In the lab, bulk PbSe (rocksalt, Fm-3m) shows a smallest direct gap of 0.29 eV (300 K, direct). When a two-dimensional crystal of PbSe (Cmcm, no. 63) (number of layers: 4) is calculated with HSEsol, the computed lowest direct bandgap is 1.361 eV.

In the lab, Cd (phase not stated) shows a mean surface energy of 0.67 J/m² (573 K). We ran r²SCAN on the Cd(001) surface (I4/mmm, no. 139) (slab thickness = 13.0 Å) and found that its surface formation energy is 0.87 J m-2.

When undoped InO3Y (P63cm) is measured, the band gap is 3.8 eV (powder, diffuse reflectance edge). When a neutral yttrium vacancy in InO3Y (R32, no. 155) (calculated in a cell of 30 atoms) is calculated with WC, the computed largest eigenvalue gap in the neighborhood of the Fermi level is 1.982 eV and the computed HOMO-LUMO energy gap ΔEHL is 0.000 eV.

When a two-dimensional crystal of PtS4Sn (C2/m, no. 12) (number of layers: 2) is calculated with HSE06@PBE, the ionization potential is 6.61 eV.

We ran GGA-PBEsol on a (110)-oriented film of AlCo (thickness ~8 Å, Ru replacing the outermost Al atoms) and found that its average nearest-neighbor distance is 2.445 Å, its vertical distance between the top and bottom atoms is 6.074 Å and its shortest interatomic distance between a substituted site and the remainder of the film is 2.451 Å.

We ran GGA-PBEsol on the FeB-type HfSi(010) surface (slab thickness = 5.6 Å) and found that its vacuum work function is 3.89 eV.

When the (11-20) surface of Tl2ClBr (R-3m) (6.8 Å film) is calculated with DFT-LDA, the computed lowest direct bandgap is 1.719 eV.

We ran GGA-PBE on N substituting for O (6-fold site) in Sr2NiWO6 (I4/m) (1 in 18) (remark: doubtful) and found that its computed HOMO-LUMO energy gap ΔEHL is 0.000 eV.

We ran GGA-PBEsol on a neutral oxygen vacancy in Na3O4V (I-42m, no. 121) (calculated in a cell of 32 atoms) and found that its mean outward NN displacement Δr around the defect is 0.199 Å and its maximum change in position of a host atom is 0.201 Å.

When a lead substitutional on aluminum (next to 2 Al, 4 Cu and 4 Ru) in Al3CuRu (I4mm, no. 107) (sublattice concentration 1/15) is calculated with optB88-vdW (remark: doubtful), the density of states N(E) averaged over approximately EF ± 0.4 eV is 0.345 states/eV per atom.

We ran GGA-PBEsol on Bi2Ca (Cmcm, no. 63) and found that its heat of formation is -0.59 eV per atom.

We ran HSE on the Al2CS(11-20) surface (R3m, no. 160) (slab thickness = 6.9 Å) and found that its computed band gap is 1.91 eV.

When the HfN3Zr2(10-10) surface (P-3m1, no. 164) (slab thickness = 5.5 Å) is calculated with vdW-DF-cx (remark: doubtful: it includes the strain energy of another functional's geometry), the surface formation energy is 3.13 J m-2.

We ran GGA-PBE on the (11-20) surface of MgZn3O4 (R3m) (8.1 Å film) and found that its EA is 4.06 eV.

We ran r2SCAN+SOC on the Ge2MoSi4W2(100) surface (Fmm2, no. 42) (slab thickness = 9.2 Å) and found that its density of states N(E) averaged over approximately EF ± 0.2 eV is 0.505 states/eV per atom.

We ran GGA-PBE on the PbSe5Sn4(110) surface (I4/mmm, no. 139) (slab thickness = 12.0 Å) and found that its ionization potential is 4.05 eV.